Simulation summary

PBEsol gives Ge₂Si (space group C2/m, No. 12) (+0.5% biaxial strain in the (001) plane) a lattice constant a of 13.18 Å, a lattice constant b of 3.986 Å, a lattice constant c of 5.575 Å, a density of 4.346 g/cm³, a mean distance to the nearest neighbour of 2.395 Å and a shortest distance from Si to its first shell of neighbours of 2.357 Å. PBEsol gives MgScGaO₄ (space group R3m, No. 160) (-1.5% biaxial strain in the (0001) plane) a volume of 11.1 Å³/atom. PBEsol predicts that PdAu (space group R-3m, No. 166) (+1% biaxial strain in the (0001) plane, other dimensions held) has a mean distance to the nearest neighbour of 2.826 Å, a shortest distance from Au to its first shell of neighbours of 2.826 Å and a longest distance from Au to its first shell of neighbours of 2.861 Å. PBEsol gives SiSn (space group Cm, No. 8) (-3% uniaxial strain along [010]) a lattice constant a of 14.04 Å, a lattice constant b of 4.069 Å, a lattice constant c of 6.079 Å, a density of 4.652 g/cm³, a mean distance to the nearest neighbour of 2.474 Å and a shortest distance from Si to its first shell of neighbours of 2.346 Å. PBE gives Mg₅ZnTe₆ (space group P31m, No. 157) a hole mass (harmonic mean over directions) of 0.411 m_e. optB88-vdW gives Sr₃Ru₂S₇ (space group C2/m, No. 12) a density of states within about 0.4 eV of the Fermi level of 0.517 states/eV per atom. PET-OMat-S (machine-learned potential) predicts that halite (common salt) (at 4 GPa) has a volume of 20.3 Å³/atom. Measurements on NaCl (Fm-3m) at ambient pressure find a volume of 21.99 Å³/atom (293 K, diffraction). PBEsol predicts that barium hafnium sulfide (space group I4/mcm, No. 140) has an energy of formation of -1.90 eV/atom. PBE gives zinc tin trioxide (space group R3c, No. 161) (+2% biaxial strain in the (0001) plane) a strain normal to the (0001) plane of -1.767 %. GW (G₀W₀@PBE) gives cubic sodium metatantalate (+3% biaxial strain in the (001) plane, other dimensions held) a theoretical band gap of 3.30 eV. Measurements on NaTaO3 (perovskite) find a band gap of 4.0 eV (undoped photocatalyst). PBEsol predicts that AgLi₃H₈N₄ (space group I-4, No. 82) has an energy of formation of -0.42 eV/atom. PW91 gives HfTiVN3 (space group P-3m1) (P-3m1 order with 33% unlike pairs) (remark: doubtful: it includes the strain energy of another functional's geometry) an energy of formation of -1.44 eV/atom. r²SCAN predicts that tetragonal yttrium oxide chloride (space group P4/nmm, No. 129) (+1.12% shear strain between [001] and [100]) has a lowest optical phonon at the zone centre (negative if imaginary) of 99.10 cm⁻¹, a mean electronic relative permittivity of 3.979 and a long-wavelength refractive index (mean over directions) of 1.995. PET-MAD-S 1.6 (machine-learned potential) gives Na₄LiBr₅ (space group I4/mmm, No. 139) a volume of 25.3 Å³/atom. PBE+D3(BJ) predicts that low cristobalite (silicon(IV) oxide) has a volume of 13.0 Å³/atom. In experiments on it, the volume is 14.35 Å³/atom (diffraction). PBE predicts that FeSbI (space group Pmn2₁, No. 31) has a mean electron mass of 1.44 m_e. PBE predicts that Sc₂AlBiO₆ (space group R3, No. 146) has a mean electron mass of 0.91 m_e. PBE predicts that KSrCO₃F (space group P-6m2, No. 187) (+2% biaxial strain in the (0001) plane, other dimensions held) has a mean distance to the nearest neighbour of 1.856 Å, a shortest distance from Sr to its first shell of neighbours of 2.383 Å and a longest distance from Sr to its first shell of neighbours of 2.730 Å. MACE-MPA-0+D3(BJ) (machine-learned potential) predicts that Ge₂CO₂ (space group I-4m2, No. 119) (remark: without LO-TO splitting) has a top optical phonon of 662 cm-1. HSEsol gives KCoF3 (space group P4/mmm) (-1% uniaxial strain along [100]) a net moment of 0.00 μB/atom. LDA gives SnGe₃Se₂Te₂ (space group Pm, No. 6) (remark: doubtful: the gap is so narrow that the bands may be inverted) a hole mass (harmonic mean over directions) of 0.258 m_e. rSCAN predicts that In₃GaAlP₂As₃ (space group Cm, No. 8) has a volume of 24.9 Å³/atom. r²SCAN predicts that TaVSe₅ (space group I4mm, No. 107) has a net moment of 0.13 μB/atom. HSE06@PBE predicts that Cd₂Zn₂S₃Se (space group P3m1, No. 156) (+3.6% uniaxial strain along [1-100]) has a theoretical band gap of 1.55 eV. PET-OMat-S (machine-learned potential) gives tin(IV) oxide (space group P4₂/nmc, No. 137) a volume of 11.9 Å³/atom. In the lab, SnO2 (P42/mnm) shows a volume of 11.92 Å³/atom (diffraction). AM05 predicts that an atomically thin sheet of HfZr₃S₈ has an energy of formation of -1.51 eV/atom. PBE gives β-niobium subnitride (+2.4% biaxial strain in the (0001) plane) a theoretical band gap of 0.00 eV. When unstrained Nb2N (hexagonal, P63/mmc) is measured, the band gap is 0 eV (a metal, no gap). rev-vdW-DF2 gives W₃MoSe₄Te₄ (space group Pm, No. 6) a volume of 23.2 Å³/atom. PBEsol predicts that CdZnO₂ (space group P3m1, No. 156) (remark: without LO-TO splitting) has a top optical phonon of 536 cm-1. LDA gives Pb₂SnTiO₆ (space group Fm-3m, No. 225) (at 6 GPa) a hole mass (harmonic mean over directions) of 0.470 m_e. PBE predicts that Ge₃SiO₈ (space group P2, No. 3) (remark: without LO-TO splitting) has a top optical phonon of 786 cm-1. AM05 gives CsCl-type LaHg (space group Pm-3m, No. 221) an energy of formation of -0.53 eV/atom.